DFT results

Crystal, Space group, System, Theory, Remark, Result, experiment
RhNiCu₂, Pmm2, -, PET-OMat-S (machine-learned potential), -, lowest optical phonon at the zone centre (negative if imaginary) 118.0 cm⁻¹, -
Ca₂SiSe₅, Cm, -, DFT (PBEsol), -, elastic Debye temperature 183.4 K, -
HgTe (mercuric telluride), P4₂/mnm, (001) plane strained biaxially by +0.5%, HSE06 hybrid DFT, -, calculated band gap 0.00 eV, "unstrained HgTe (F-43m): band gap 0 eV (a semimetal, at an unstated temperature)"
Rh₂PdZn₃, P4/mmm, -, r2SCAN+D3(BJ)-ATM, -, volume 13.4 Å³ per atom, -
Y₂SiSe, P4/mmm, -, PBEsol+SOC, -, calculated band gap 0.00 eV, -
CaC2-type yttrium dicarbide, -, -, PET-OMAD-S (machine-learned potential), without LO-TO splitting, top optical phonon 1639 cm⁻¹, -
HfTaNbC₃, Imm2, -1.5% strain applied along the [100] axis, SevenNet-0 (machine-learned potential), -, lowest optical phonon at the zone centre (negative if imaginary) 85.49 cm⁻¹, -
GaAl₄As₂N₃, C2, -, DFT (PBEsol), without LO-TO splitting, top optical phonon 633 cm⁻¹, -
LaAlSe₂, Pmn2₁, -, DFT (PBEsol), -, energy of formation -1.36 eV per atom, -
CsAsN₂, Fd-3m, -, DFT-LDA, -, lowest optical phonon at the zone centre (negative if imaginary) -245.4 cm⁻¹, -
SiO₂ (silicon dioxide), Ibam, -1.2% strain applied along the [100] axis, r2SCAN meta-GGA, -, lattice constant a 4.791 Å; lattice constant b 10.75 Å; lattice constant c 8.929 Å; density 2.602 g/cm³; mean distance to the nearest neighbour 1.609 Å; shortest distance from O to its first shell of neighbours 1.606 Å, unstrained SiO2 (hexagonal): density 2650 kg/m³ (298 K)
Y₂AgSn, Fm-3m, -, r2SCAN-L, -, density of states within about 0.2 eV of the Fermi level 0.939 states/eV per atom; mean Fermi velocity 2.425 10⁵ m/s, -
Hf₂Ta₃N₄, P-3m1, -, DFT-LDA, -, calculated band gap 0.00 eV, -
VNO, I4₁md, constrained to the NbNO lattice, r2SCAN meta-GGA, -, mean distance to the nearest neighbour 1.812 Å; mean distance from the V site to its 5 nearest neighbours 1.983 Å, -
RbBaSrO₆Br, R3m, -, MACE-MPA-0 (machine-learned potential), -, energy of formation -1.34 eV per atom, -
Cu3Au-type NiPt₃, -, -, HSE12s, -, density of states within about 0.2 eV of the Fermi level 0.623 states/eV per atom; largest spin moment on one atom 1.523 μB, -